Formula	Symmetry	Case	Method	Remark	Result	experiment
WZ AsGa	-	under biaxial strain of -3% in the (11-20) plane	PET-OMAD-S (machine-learned potential)	-	volume 21.9 Å³/atom	unstrained AsGa (F-43m): volume = 22.59 Å³/atom (diffraction)
Ba2CdMg4Ni2Zn	P4mm	-	HSEsol	doubtful	electronic DOS in a window of about ±0.4 eV centered on the Fermi energy 0.514 states/eV per atom	-
TiPtSe2Te2	P3m1	+3% uniaxial strain along [1-100]	MS-B86bl	-	calculated bandgap energy 0.00 eV	-
As2Ca3N2SrZn2	Pm	-	DFT-PBEsol	-	hole eff. mass (directional harmonic avg.) 0.197 m_0; median photon energy of the optical transitions 3.580 eV	-
InGa4P2As3	Imm2	-	DFT-r2SCAN	-	ΔH_f -0.44 eV per atom	-
Ag3Na2P2Rb	R-3m	-	PET-OMAD-S (machine-learned potential)	-	elastic modulus C44 19.04 GPa; ν_VRH 0.297; polycrystalline longitudinal elastic wave velocity v_l 3.396 km s⁻¹; speed of sound (shear waves, polycrystal) 1.824 km s⁻¹; elastic-constant Debye temperature T_D 213.1 K	-
Ge2S3Te	C2	under uniaxial strain of +1% in the [010] direction	TASK	-	electron effective mass m* 1.12 m_0	-
Hf2O6PbSr	Imm2	under biaxial strain of +0.75% in the (100) plane	DFT-HSE06	-	volume 13.8 Å³/atom	-